According to PBEsol, Ti4H5 [No. 111] (+3% (001) biaxial strain) has a volume of 9 Å3/atom.

At the LDA level, Ti4WC5 [No. 166] (biaxially strained by +1.6% in the (0001) plane, cell otherwise fixed) shows a density of states within about 0.2 eV of the Fermi energy of 0.276 states/eV per atom.

At the Vashishta (force field) level, zinc-blende SiC shows a total energy with respect to the P3m1 structure of -9.69 meV atom⁻¹.

According to MACE-MPA-0+D3(BJ) (machine-learned potential), PbSiCl6 [No. 5] (ε_[100] = -1.2%, uniaxial) has a ΔE vs. the undeformed cell of 0.148 meV atom⁻¹ and an applied uniaxial stress (σ > 0 for tension) of -0.141 GPa.

At the AM05 level, La2AlGaSe6 [No. 123] shows a density of states within about 0.2 eV of the Fermi energy of 0.256 states/eV per atom.

At the PBEsol level, CeTe [No. 225] (+0.75% (001) biaxial strain) shows a ρ of 7.240 g/cm3, an average distance from each atom to its closest neighbor of 3.115 Å, a shortest Ce–neighbor distance in the first coordination shell of 3.115 Å, a distance from cerium to the furthest atom in its first coordination sphere of 3.139 Å and a strain perpendicular to the (001) plane of -0.040 %.

According to PET-OMat-S (machine-learned potential), hcp Co [P63/mmc] has a G_Hill of 93.18 GPa, an E_Hill of 231.8 GPa, an elastic stiffness constant C11 of 285.4 GPa, an elastic stiffness constant C12 of 101.0 GPa, an elastic stiffness constant C13 of 65.57 GPa and an elastic stiffness constant C33 of 320.6 GPa. Experiment gives it a shear modulus of 76.532 GPa, a Young's modulus of 207 GPa (298 K), a C11 of 306 GPa (single crystal, ultrasound), a C12 of 165 GPa (hcp, single crystal, 298 K, adiabatic), a C13 of 102.7 GPa (hcp, single crystal, 298 K) and a C33 of 358.1 GPa (hcp, single crystal, 298 K, adiabatic).

At the PBE level, RuCoAl2 [No. 123] shows a density of states within about 0.2 eV of the Fermi energy of 0.531 states/eV per atom and an average Fermi velocity of 4.150 10⁵ m/s.

At the SevenNet-l3i5 (machine-learned potential) level, NiZn [No. 166] shows a volume of 12 Å3/atom. Experiment gives NiZn (Pm-3m) a volume of 12.30 Å³/atom (diffraction).

According to MACE-MPA-0 (machine-learned potential), SrCaZr2O6 [No. 225] has a ΔH_f of -3.3 eV atom⁻¹.

At the GLLB-SC level, Zn4SSe2Te [No. 25] (ε_[100] = -1%, uniaxial) (remark: doubtful) shows a harmonic average of the effective mass of holes over crystal directions of 0.299 m_0.

At the HSE06@PBE level, ZrSiC2 [P3m1] (P3m1 order with 25% unlike pairs) shows a calculated band gap E_g of 1.4 eV.

According to PBE, MoGe [No. 198] (-1% (001) biaxial strain) has a volume of 15 Å3/atom.

At the rVV10 level, ZrSnS4 [No. 10] shows a lowest zone-center optical phonon frequency (negative if imaginary) of 32.01 cm^-1.

According to rVV10, CrTi2HfN4 [Pmmm] has a calculated band gap E_g of 0.0 eV.

At the r²SCAN level, TaSiC2 [No. 160] shows a unit cell dimension a of 3.203 Å, a lattice constant c of 16.60 Å, a ρ of 7.876 g/cm3, an average distance from each atom to its closest neighbor of 1.961 Å, a shortest Ta–neighbor distance in the first coordination shell of 2.047 Å and a distance from tantalum to the furthest atom in its first coordination sphere of 2.175 Å.

At the LAK level, InNbCS [No. 160] shows a calculated lowest direct bandgap of 0.969 eV.

At the PBE level, cubic Laves phase HfV2 shows a density of states at the Fermi level of 2.452 states/eV per atom.

At the HSE06 level, AlInGa2O6 [No. 164] (+0.5% (0001) biaxial strain) shows a calculated band gap E_g of 3.8 eV.

According to PBEsol, NaCuHgTe2 [No. 115] (remark: doubtful) has an elastic stiffness constant C11 of 61.48 GPa, an elastic stiffness constant C12 of 25.84 GPa, an elastic stiffness constant C13 of 32.53 GPa, an elastic stiffness constant C33 of 62.66 GPa and an elastic stiffness constant C44 of -3.49 GPa.

At the PBE level, InNbO2 [No. 166] shows a volume of 16 Å3/atom.

At the PET-OMAD-S (machine-learned potential) level, Hf3Sb2S3 [No. 189] shows an elastic stiffness constant C44 of 35.62 GPa.

At the PBEsol level, In3B3P4As2 [No. 8] (remark: doubtful: it includes the strain energy of another functional's geometry) shows a ΔH_f of 0.2 eV atom⁻¹.

At the LDA level, LaFeO3 [No. 221] shows a density of states within about 0.2 eV of the Fermi energy of 0.512 states/eV per atom, a spin polarization around the Fermi energy of -66.43 % and a largest atomic spin magnetic moment of 2.209 μ_B. As measured, LaFeO3 (orthorhombic perovskite, Pnma) has an ordered moment of 4.6 μB (for Fe).